crystal & space group & case & method & remark & result & measured \\
\hline
Li5Mn3N6 & P31m & - & r²SCAN & - & mean atomic volume 9 Å³/atom & - \\
HfSSi & P4/nmm & non-spin-polarized & r²SCAN & - & ρ 7.94 g/cm^3; atomisation energy per atom 5.92 eV per atom; density of states at the Fermi level 0.12 per eV per atom & - \\
Mg3SmTl2 & C2/m & - & r²SCAN & - & ρ 7.18 g/cm^3; formation energy ΔEcp relative to the most competing phases -17 meV/atom; density of states at the Fermi level 0.33 per eV per atom & - \\
Sr41Zn19 & P2/m & - & r²SCAN & - & E_form -0.1 eV per atom & - \\
Cs3(OH)3·2H2O & Imm2 & - & r²SCAN+rVV10 & - & mean atomic volume 14 Å³/atom & - \\
ilmenite-type AsLiO3 & - & - & r²SCAN+rVV10 & - & total magnetic moment per atom 0.0 Bohr magnetons per atom & - \\
H6LiNi2Zn & R3 & - & r²SCAN & - & total magnetic moment per atom 0.0 Bohr magnetons per atom & - \\
CuMgVO4 & Cmcm & - & r²SCAN & - & E_form -2.3 eV per atom & - \\
CuGaO3 & R-3 & - & r²SCAN & - & E_form -1.3 eV per atom & - \\
CdCl6Cs2Tc & Fm-3m & - & r²SCAN+rVV10 & - & total magnetic moment per atom 0.0 Bohr magnetons per atom & - \\
FeMoO6Sr2 & Fm-3m & - & PBE & - & E_form -2.3 eV per atom & - \\
LuNaO2 & I4_1/amd & - & HSE06 & - & mean atomic volume 13 Å³/atom & - \\
CeIrOs & Imma & - & r²SCAN & - & modulus of rigidity (G) 64 GPa; tensile modulus 173 GPa & - \\
O4Tl2W & P-3m1 & - & HSE06 & - & calculated Eg^dir 4.64 eV; ρ 7.37 g/cm^3; formation energy ΔEcp relative to the most competing phases 8 meV/atom & O4Tl2W (hexagonal): density = 7.854 g/cm³ \\
B4Re4Zr & P4_2/n & - & r²SCAN & - & ρ 12.91 g/cm^3; formation energy ΔEcp relative to the most competing phases 197 meV/atom; atomisation energy per atom 7.07 eV per atom; density of states at the Fermi level 0.42 per eV per atom & - \\
NbReO6 & P21/m & - & r²SCAN & - & E_form -2.2 eV per atom & - \\
Cl2Sn & I-4 & - & r²SCAN+rVV10 & - & E_form -1.1 eV per atom & Cl2Sn (Pnma): formation enthalpy = -325.1 kJ/mol (298 K) \\
MnAsO4·H2O & C2/c & - & r²SCAN & - & transport spin polarization for the optimal current direction 0.0 %; max. AM spin splitting 0.00 eV; mean altermagnetic band splitting 0.000 eV; energy of the lowest non-altermagnetic order relative to the lowest altermagnetic order -2.9 meV per magnetic atom & - \\
AsCrCsSb & I4/mmm & - & r²SCAN+rVV10 & the magnetic order is undecided & maximum magnetic moment on an individual atom 3.35 μ_B; saturation magnetization 0.32 T; magnitude of the spin polarisation of the Fermi-level density of states 52 %; energy advantage of parallel spin alignment over the best alternative arrangement 0.0 meV per magnetic atom & - \\
CsFeO2 & I-42d & - & HSE06 & - & maximum magnetic moment on an individual atom 3.71 μ_B; saturation magnetization 0.00 T; energy advantage of parallel spin alignment over the best alternative arrangement -334 meV per magnetic atom & CsFeO2 (Pbca): ordered moment = 3.9 μB (for Fe, neutron powder diffraction) \\
Ba2LaO6V & Cmc2_1 & - & r²SCAN & - & calculated Eg^dir 3.20 eV & - \\
B4CaIr4Lu & F222 & - & r²SCAN & - & mean atomic volume 14 Å³/atom & - \\
Li3TaO4 & I-42m & - & HSE06 & - & calculated bandgap energy 7.0 eV & Li3TaO4 (alloy, Fm-3m): band gap = 4.65 eV \\
CsCu2AsO4 & I4/mcm & - & HSE06 & - & calculated bandgap energy 3.1 eV & - \\